Zn2MgO3 (Imm2) by rSCAN -> theoretical band gap 1.91 eV [experiment: Zn2MgO3 (alloy, P63mc): band gap 3.99 eV (film, optical transmission)]
hcp Ru (P63/mmc) by PW91 -> volume 13.8 Å³ per atom [experiment: volume 13.57 Å³/atom (diffraction)]